cristobalite SiO2 (P41212): calculated and measured properties

Density
- calculated, PBE0: 2.19 g/cm³
- calculated, DFT (LDA): 2.375 g/cm³
- calculated, DFT-PBE: 2.174 g/cm³
- calculated, r2SCAN0: 2.31 g/cm³
- calculated, DFT-PBEsol: 2.228 g/cm³
- calculated, DFT-r2SCAN: 2.32 g/cm³
- calculated, DFT-HSE06: 2.192 g/cm³
- calculated, r2SCAN+rVV10: 2.47 g/cm³
- measured: 2.3 g/cm³ (cristobalite, listed as specific gravity)
- measured: 2.26 g/cm³ (cristobalite, X-ray density, phase in fly ash sintered at 1200 C, X-ray diffraction)

Static dielectric constant
- calculated, DFT (LDA): 4.114
- calculated, DFT-r2SCAN: 3.919
- calculated, DFT-PBEsol: 4.011
- calculated, DFT-PBE: 3.996
- calculated, r2SCAN+D3(BJ): 4.031
- calculated, r2SCAN+rVV10: 4.1
- measured: 3.81 (cristobalite, ceramic, microwave frequency)

Bulk modulus
- calculated, DFT (LDA): 11.34 GPa
- calculated, rigid-ion Morse (force field): 17.12 GPa
- calculated, non-SCC DFTB (tight binding): 15.91 GPa
- calculated, DFT-PBEsol: 14 GPa
- calculated, DFT-PBE: 14.84 GPa
- calculated, BEEF-vdW: 19.23 GPa
- calculated, DFT-HSE06: 15.7 GPa
- calculated, MACE-MPA-0 (machine-learned potential): 17.37 GPa
- calculated, RPBE: 23.89 GPa
- calculated, PET-OMat-S+D3(BJ) (machine-learned potential): 16.7 GPa
- calculated, rev-vdW-DF2: 23.23 GPa
- calculated, DFT-r2SCAN: 14.9 GPa
- calculated, PET-OMAD-S (machine-learned potential): 11.74 GPa
- calculated, Vashishta (force field): 23.32 GPa
- measured: 11.5 GPa (α-cristobalite (cristobalite I))

Formation energy
- calculated, PBE0: -2.934 eV/atom
- calculated, DFT-PBEsol: -2.877 eV/atom
- calculated, rVV10: -2.882 eV/atom
- calculated, vdW-DF-C09: -2.754 eV/atom
- calculated, MACE-MPA-0+D3(BJ) (machine-learned potential): -2.992 eV/atom
- calculated, SevenNet-0 (machine-learned potential): -2.845 eV/atom
- calculated, DFT-r2SCAN: -3.015 eV/atom
- calculated, DFT-PBE: -2.781 eV/atom
- calculated, PBEsol+D3: -2.832 eV/atom
- calculated, WC: -2.786 eV/atom
- calculated, SevenNet-l3i5 (machine-learned potential): -2.799 eV/atom
- calculated, DFT (LDA): -3.138 eV/atom
- calculated, DFT-HSE06: -2.93 eV/atom
- calculated, PBE+D3: -2.766 eV/atom
- measured: -909.5 kJ/mol, or -3.142 eV/atom (formation enthalpy, α-cristobalite, 298 K)
- measured: -908.3 kJ/mol, or -3.138 eV/atom (formation enthalpy, 298 K)
- measured: -906 kJ/mol, or -3.13 eV/atom (formation enthalpy, α-cristobalite, 298 K)

Cohesive energy
- calculated, the RPA on formation and cohesion (on r2SCAN's orbitals): 6.17 eV/atom
- calculated, r2SCAN+rVV10: 6.54 eV/atom
- calculated, DFT-r2SCAN: 6.46 eV/atom
- calculated, DFT-PBE: 6.38 eV/atom
- calculated, diffusion Monte Carlo on cohesion (with LDA's fixed nodes): 6.5 eV/atom
- measured: 6.377 eV per atom (α-cristobalite, 0 K)
- measured: 1855.3 kJ/mol, or 6.4095 eV per atom (α-cristobalite, 298 K, enthalpy of atomisation from thermochemical data)

Thermal expansion at 300 K
- calculated, DFT-PBEsol: 29.46 10⁻⁶/K
- measured: 12.5 10⁻⁶/K (α-cristobalite, 293 to 373 K)